Calculated properties

We ran HISS on a neutral lithium monovacancy (site 1 of 2) in lithium thallium aluminum selenide (Li2TlAlSe4) (I-4) (32-atom cell) and found that its theoretical width of the largest electronic gap close to EF is 2.038 eV, its theoretical occupied-unoccupied gap is 0.000 eV, its total spin magnetic moment of the cell is 1 μ_B and its max. atomic spin moment ms is 0.170 μ_B.

When cadmium mercury zinc telluride (Cd3Hg2ZnTe6) (Pm) is calculated with HSE, the theoretical width of the largest electronic gap close to EF is 0.917 eV and the theoretical occupied-unoccupied gap is 0.917 eV.

When chromium replacing selenium (site 2 of 2) in beta-selenium(IV) oxide (Pmc2_1) (1 in 8) is calculated with HSE, the theoretical width of the largest electronic gap close to EF is 3.663 eV, the theoretical occupied-unoccupied gap is 3.663 eV, the total spin magnetic moment of the cell is 2 μ_B and the max. atomic spin moment ms is 2.020 μ_B.

When a sheet of ZrBrCl is calculated with HISS, the theoretical width of the largest electronic gap close to EF is 1.653 eV and the theoretical occupied-unoccupied gap is 1.653 eV.

When Zn substituting for Ti in anatase TiO2 (I41/amd) (1 in 10) is calculated with HSE, the theoretical width of the largest electronic gap close to EF is 3.001 eV, the theoretical occupied-unoccupied gap is 0.482 eV, the total spin magnetic moment of the cell is 2 μ_B and the max. atomic spin moment ms is 0.240 μ_B. Measurements on undoped TiO2 (anatase, I41/amd) find a band gap of 3.2 eV (bulk).

We ran M06-HF on chlorine replacing bromine (1-fold site) in niobium(V) oxybromide (NbOBr3) (P-42_1m) (1 in 24) and found that its theoretical width of the largest electronic gap close to EF is 8.906 eV and its theoretical occupied-unoccupied gap is 8.906 eV.

When a neutral In interstitial in CsInBr3 (R-3) (30-atom cell) is calculated with GGA-PBEsol, the theoretical width of the largest electronic gap close to EF is 0.279 eV and the theoretical occupied-unoccupied gap is 0.000 eV.

We ran HSE on neutral interstitial sulfur in thallium gold sulfide (Tl2Au4S3) (Pmmn) (36-atom cell) and found that its theoretical width of the largest electronic gap close to EF is 1.790 eV and its theoretical occupied-unoccupied gap is 1.790 eV. Experimentally, undoped Tl2Au4S3 (phase not stated) has a band gap of 1.63 eV (direct).

When a sheet of TiSn4S5Se5 is calculated with HSE03, the theoretical width of the largest electronic gap close to EF is 0.815 eV and the theoretical occupied-unoccupied gap is 0.815 eV.

When antimony replacing aluminum in silver aluminum disulfide (AgAlS2) (P3m1) (1 in 9) is calculated with DFT-LDA, the theoretical width of the largest electronic gap close to EF is 0.932 eV and the theoretical occupied-unoccupied gap is 0.932 eV. Measurements on undoped AgAlS2 (I-42d) find a band gap of 3.13 eV (single crystal, room-temperature gap).

We ran CAM-B3LYP+SOC on strontium replacing calcium (14-fold site) in calcium tin oxide (Ca9Sn3O2) (P-3m1) (1 in 18) and found that its theoretical width of the largest electronic gap close to EF is 2.717 eV and its theoretical occupied-unoccupied gap is 2.717 eV.

When Mn substituting for Zn in CdZnTe2 (P-4m2) (1 in 8) is calculated with DD-RSH-CAM, the theoretical width of the largest electronic gap close to EF is 1.989 eV, the theoretical occupied-unoccupied gap is 1.989 eV, the total spin magnetic moment of the cell is 5 μ_B and the max. atomic spin moment ms is 4.626 μ_B.

We ran HSE on bismuth replacing tellurium in stannite Cu2CdGeTe4 (5% Bi) and found that its theoretical width of the largest electronic gap close to EF is 0.420 eV and its theoretical occupied-unoccupied gap is 0.000 eV.

When a neutral sulfur monovacancy (site 3 of 4) in Mg2Zn3S4Se (Cm) (30-atom cell) is calculated with RS-DDH, the theoretical width of the largest electronic gap close to EF is 3.345 eV and the theoretical occupied-unoccupied gap is 3.345 eV.

We ran HSEsol on TlAsSe3 (P2_1) and found that its theoretical width of the largest electronic gap close to EF is 1.651 eV and its theoretical occupied-unoccupied gap is 1.651 eV.

We ran r²SCAN on Al substituting for Zn in NaZnAsO4 (I-4) (1 in 5) and found that its theoretical width of the largest electronic gap close to EF is 3.555 eV and its theoretical occupied-unoccupied gap is 0.000 eV.